Simulation summary

According to r2SCAN, Fe1 Os1 (Pm-3m, cubic) has a calculated Eg of 0.00 eV.

According to r2SCAN, Cu1 Nb7 O21 Sc1 Tc1 (P1, triclinic) has a formation energy of -2.67 eV per atom.

At the r2SCAN level, Bi2 C3 Ti4 (P-3m1, trigonal) shows a mass per unit volume of 7.58 g cm⁻³, a decomposition energy ΔEd (compound minus competing phases) of 10 meV/atom, a cohesive energy per atom of 5.87 eV per atom and a DOS at EF of 0.24 per eV per atom.

According to r2SCAN, Ge1 Re2 W1 (Fm-3m, cubic) has a bulk modulus K of 303 GPa.

According to HSE06, AgGaSi3H2Cl3 (C2/m) (remark: or more) has a largest eigenvalue of the HSE06 hole effective mass tensor of 50 m_0.

At the vdW-DF3-opt2 level, Pb1 Se2 Sn1 (Amm2, orthorhombic) shows a mass per unit volume of 7.31 g cm⁻³ and a decomposition energy ΔEd (compound minus competing phases) of 25 meV/atom.

According to r2SCAN, Gd1 Li1 N4 Si2 (I-4, tetragonal) has a bulk modulus K of 145 GPa.

According to an estimate of Ce³⁺'s light (PBEsol ΔSCF and a learned potential's force constants, scaled to measurement), Sr3SiO5 (P4/ncc) has an estimated Ce³⁺ 5d→4f emission energy of 2.69 eV.

At the r2SCAN level, BiCoO3 (R3c) shows a formation energy of -1.21 eV per atom.

At the LDA level, H_i in C7 Sc6 Ta2 (Fm-3m, cubic) shows a single-atom hydrogen binding energy in the host of 1.74 eV, a partial atomic volume of a single added H atom of -0.7 Å^3 and a H-induced change in net cell magnetic moment (one atom added) of -3.14 μ_B.

At the HSE06 level, β-RbNdMo2O8 (remark: 4f levels left out) shows a calculated minimum vertical gap between the valence and conduction bands of 5.13 eV.

At the r2SCAN level, the (01-11) surface of Al1 Zn2 (P-3m1, trigonal) shows a work function of 4.13 eV.

According to r2SCAN, Ac2 S7 Si2 (P21/c, monoclinic) has a mass per unit volume of 4.25 g cm⁻³, a decomposition energy ΔEd (compound minus competing phases) of 15 meV/atom and a cohesive energy per atom of 4.99 eV per atom.

According to r2SCAN, Hf9C6As4 (P-3m1) has a bulk modulus K of 187 GPa.

At the HSE06 level, Na7TlCl8 (P4/mmm) shows a calculated Eg of 4.08 eV.

At the r²SCAN+U (on a learned potential's structures, which DFT didn't relax again where its forces were small, with any size correction from that potential's own relaxations) level, Al3 O6 V1 (P-1, triclinic) (ion: H, by: interstitial, directions: 1) shows an interstitial H migration barrier along the lowest-energy path of 0.21 eV.

At the r²SCAN+U level, SrNiO3 (P63cm) shows a formation energy of -1.87 eV per atom.

At the r²SCAN+rVV10 level, ordered Na0.75Li0.25CO2 (P-1, triclinic) shows a total magnetic moment per atom of 0.00 Bohr magnetons per atom.

At the r2SCAN level, Cu5 Hg1 O12 V2 (Pnn2, orthorhombic) (remark: the magnetic order is undecided) shows a largest atom-resolved magnetic moment of 0.65 μ_B and a magnetization of 0.00 T.

According to r2SCAN, Ge1 Hf1 O8 Zr2 (I-42m, tetragonal) has a ⟨γ⟩_Wulff of 1.57 J/m^2, a surface area fraction of the dominant form on the equilibrium crystal shape of 30 %, a particle flatness (Wulff model) of 1.11, a degree of elongation of the equilibrium particle shape of 1, a Wulff shape sphericity Ψ of 0.95 and a 5 nm particle formation energy of -3.147 eV per atom.

At the HSE06 level, O8 Ti3 Zn2 (R-3m, rhombohedral) shows a cell volume per atom of 10.8 Å³/atom.

At the r2SCAN level, C6 Ti7 (R-3, rhombohedral) shows a cell volume per atom of 11.0 Å³/atom.

At the r2SCAN level, the (111) surface of F12 Li1 Mg4 Rh1 (Cmm2, orthorhombic) (remark: may be polar) shows a specific surface energy of 0.93 J/m^2.

According to r2SCAN, YZr5N8 (Pmn21) has a cell volume per atom of 12.9 Å³/atom.